Computed values

V-Mn compound V4Mn (space group #166) | MACE-MPA-0 (machine-learned potential) | formation energy -0.2 eV/atom
cadmium mercury sulfide Cd3Hg2S5 (space group #44), (001) biaxial strain, ε = +1.5% | DFT (r2SCAN) | hole mass (harmonic mean over directions) 0.249 m_e | energy relative to the unstrained cell 1.410 meV/atom | mean in-plane stress, positive in tension 0.621 GPa
cubic Laves phase YCo2 (space group #227), (111) biaxial strain, ε = +0.8% | mBEEF | calculated band gap 0.0 eV; vs experiment: unstrained YCo2 (Fd-3m): band gap = 0 eV (a metal, no gap)
C2H6Cl2SSe (space group #4) | r2SCAN+D3(BJ) | formation energy -0.3 eV/atom
iridium platinum palladium silicide IrPt2PdSi4 (space group #6), -0.8% [001] uniaxial strain | DFT (LDA) | density of states within about 0.2 eV of the Fermi level 0.237 states/eV per atom
Mg3N2 (space group P-3m1) | RPA@r2SCAN | formation energy -0.8 eV/atom; vs experiment: Mg3N2 (Ia-3): formation enthalpy = -110.24 kcal/mol (298.15 K)
calcium gold antimonide Ca4Au3Sb (space group #139) | DFT (r2SCAN) | lowest optical phonon at the zone centre (negative if imaginary) 32.49 cm⁻¹
In4PbGe3Te4 (space group #6), (001) biaxial strain, ε = +1.5% | rVV10 | energy relative to the unstrained cell 3.217 meV/atom | mean in-plane stress, positive in tension 0.965 GPa